[r2SCAN meta-GGA] SmZn in Pm-3m: small-sphere absorption in water over the 400–700 nm range = 16 μm²/μm³, small-sphere absorption in water over the 700–1350 nm range = 5.1 μm²/μm³
[r2SCAN+rVV10] RbZnSbBr6 in P312: ΔE_hull = 65 meV atom⁻¹, atomization energy per atom = 2.62 eV atom⁻¹, density = 3.96 g/cm³, formation energy per atom including spin-orbit coupling = -1.032 eV atom⁻¹
[r2SCAN+U+rVV10] CsTlCrCl6 in #149: total magnetic moment per atom = 0.22 μB per atom
[r2SCAN+rVV10] Ba6BiSe2I3 in #12: mean Bader basin volume V_Bader of Ba = 30.7 Å3, mean Bader basin volume V_Bader of Bi = 58.5 Å3, mean Bader basin volume V_Bader of Se = 43.8 Å3, mean Bader basin volume V_Bader of I = 53.0 Å3
[HSE06 hybrid DFT] NbTe2 in R-3m: calculated band-gap energy = 0.00 eV [experiment: NbTe2 (C2/m): band gap 0 eV (a metal, no gap)]
[r2SCAN meta-GGA] K2LiReO4 in I-4: hole effective mass in the ab plane = 17 m_e, effective mass of holes in the c direction = 3.2 m_e
[r2SCAN meta-GGA] NaYb(BH4)4 in #15: 1s-projected electron count per H site in the occupied bands = 0.9, band center ε_1s − E_VBM of occupied H states = -2.63 eV
[r2SCAN meta-GGA] YHfRh2 in P4/mmm: ρ × λ (worst axis) = 14.1 ×10⁻¹⁶ Ω m²